Computed values

r2SCANh run on ordered Cd₀.₇₅Mg₀.₂₅S₀.₇₅Se₀.₂₅ (space group Amm2, #38) finished: theoretical bandgap energy = 2.29 eV
HSE06+D3 run on ScSiTe₃ (space group P3̄1m, #162) finished: theoretical bandgap energy = 1.24 eV
rSCAN run on Ag3AsSe4 (space group P-43m) finished: theoretical bandgap energy = 0.00 eV
HSE06 run on PdTe₅ (space group C2/m, #12) finished: theoretical bandgap energy = 0.00 eV
HSE06 run on BiSn₃InAg₃ (space group Pmm2, #25), at 4.5 GPa finished: theoretical bandgap energy = 0.00 eV
SCAN run on SnSi8C (space group R3m) finished: theoretical bandgap energy = 0.00 eV
PBEsol+DMFT run on Co₃MoW₂ (space group Pmm2, #25) finished: theoretical bandgap energy = 0.00 eV
HSE06 run on ordered AgBr₀.₅I₀.₅ (space group P4/mmm, #123), on the lattice of Na2BrI finished: theoretical bandgap energy = 1.80 eV
r2SCAN0+SOC run on ordered InO₃Br₀.₅Cl₀.₅ (space group R3m, #160) finished: theoretical bandgap energy = 5.07 eV
PBEsol run on Ni₈PtFeMn₂ (space group Cm, #8), +1.6% biaxial strain in the (100) plane finished: theoretical bandgap energy = 0.00 eV
GW (G0W0@PBEsol) run on LaBa₂SbO₆ (space group R3̄, #148), -1.5% biaxial strain in the (0001) plane finished: theoretical bandgap energy = 6.10 eV
PBEsol run on Ag₂O (space group R3̄m, #166), +3.6% biaxial strain in the (0001) plane finished: theoretical bandgap energy = 0.00 eV; vs expt.: unstrained Ag2O (Pn-3m): band gap 1.2 eV (approximate value)
DD-RSH-CAM run on C₄O₂Se₄ (space group P2₁/c, #14), -0.75% biaxial strain in the (010) plane finished: theoretical bandgap energy = 4.59 eV
HSE06 run on Fe₃YSr₂O₉ (space group P3̄m1, #164) finished: theoretical bandgap energy = 0.00 eV
PBEsol run on GaGeSb (space group P3̄m1, #164) finished: theoretical bandgap energy = 0.00 eV
LDA run on C₄H₄As₈ (space group P2₁/c, #14), at 4 GPa finished: theoretical bandgap energy = 0.00 eV
r2SCAN run on ZrS₂O₈ (space group C2/m, #12), on the lattice of PtS2O8 finished: theoretical bandgap energy = 4.11 eV
LDA run on ordered Sn₀.₂Ge₀.₈Se₀.₂Te₀.₈ (space group I4/mmm, #139) finished: theoretical bandgap energy = 0.19 eV
LDA run on AgLiSc₂Se₄ (space group Ima2, #46) finished: theoretical bandgap energy = 0.58 eV
r2SCAN+rVV10 run on TaMo₂Se₂Te₄ (space group P3m1, #156), on the lattice of Mo2VSe2Te4 finished: theoretical bandgap energy = 0.00 eV
HSEsol run on ScLuGe₂O₇ (space group C2, #5) finished: theoretical bandgap energy = 5.76 eV
mTASK run on BeLi₂SiTe₄ (space group P1, #1), +4.5% biaxial strain in the (001) plane finished: theoretical bandgap energy = 1.60 eV
HSE06 run on SnGeTe3 (space group P-31m), -3% biaxial strain in the (0001) plane finished: theoretical bandgap energy = 0.00 eV
r2SCANh run on LiCs₂NF₆ (space group Fm3̄m, #225), at 9 GPa finished: theoretical bandgap energy = 3.91 eV
HSE06 run on V₂WCN₂ (space group Fmmm, #69), on the lattice of CrV2CN2 finished: theoretical bandgap energy = 0.00 eV
HSE06 run on Ag2ZnSiS4 (space group Pc), +1.5% uniaxial strain along [001], other dimensions held finished: theoretical bandgap energy = 2.92 eV; vs expt.: unstrained Ag2ZnSiS4 (Pc): optical gap 3.28 eV (at an unstated temperature, by diffuse reflectance spectroscopy)
HSE06 run on IrRuMoO₆ (space group P3̄m1, #164), P-3m1 order with 33% unlike pairs (remark: not the ground state) finished: theoretical bandgap energy = 0.00 eV
HSE06 run on Al₂Ni₂PtCu (space group Amm2, #38), +1.6% uniaxial strain along [001] finished: theoretical bandgap energy = 0.00 eV
HSE06 run on Li₂TeF₆ (space group P3̄1m, #162), P-31m order with 67% unlike pairs finished: theoretical bandgap energy = 5.49 eV
r2SCAN-L run on Ga₃N₂As (space group I4̄m2, #119) finished: theoretical bandgap energy = 0.00 eV
vdW-DF run on Sn2ZnCdTe4 (space group P3m1), +2% biaxial strain in the (0001) plane, other dimensions held finished: theoretical bandgap energy = 0.40 eV
PBEsol run on In2Ga3Al3As8 (space group P3m1), -0.8% biaxial strain in the (10-10) plane finished: theoretical bandgap energy = 0.31 eV